Simulation summary

Ta₃SBr₇ in Cm, +3% uniaxial strain parallel to [010] by HSE12 => calculated smallest direct gap 1.856 eV, median of the energy distribution of optical transitions 6.868 eV
GeH₄ in I-43m by B3PW91 => calculated smallest direct gap 9.715 eV
SnSrSb₂O₈ in C2/m by HSE06 => calculated smallest direct gap 3.409 eV
XeF₂ in I4/mmm, +1.5% uniaxial strain parallel to [001] by HSE06+D3 => calculated smallest direct gap 4.818 eV, hole conductivity effective mass (directional harmonic mean) 1.819 m_e
CuMgP in P4/nmm by PBEsol (remark: doubtful: the gap is so narrow that the bands may be crossed or inverted) => calculated smallest direct gap 0.362 eV
InTlK₄Cl₆ in C2/m, +0.5% equibiaxial strain in (010) by CAM-B3LYP => calculated smallest direct gap 7.115 eV
ilmenite-type ZnSnO3 in R-3, at 10 GPa by vdW-DF2 => calculated smallest direct gap 1.361 eV [experiment: ZnSnO3 (R-3) at ambient pressure: band gap 3.7 eV (powder, optical absorption)]
C₄H₁₂F₄O₂Se₂Sn₂ in P-1 by HSE06+D3(BJ) => calculated smallest direct gap 5.010 eV, hole conductivity effective mass (directional harmonic mean) 2.153 m_e